Computed values

NaLiLu2O4 in I-4m2 by RPBE => calculated smallest direct gap 4.199 eV
CuFeC2O6 in R-3 by DFT-PBE => lattice constant a 4.708 Å, lattice constant c 15.34 Å, density 4.051 g/cm³, mean distance to the nearest neighbour 1.465 Å
simple cubic Sb by DFT-PBE => volume 30.1 Å³ per atom [experiment: volume = 31.55 Å³/atom (diffraction)]
LiAuI4 in P21/c, +1.5% biaxial strain in the (001) plane, other dimensions held by PET-OMAD-S+D3(BJ) (machine-learned potential) => energy relative to the unstrained cell 2.154 meV/atom, mean in-plane stress, positive in tension 0.743 GPa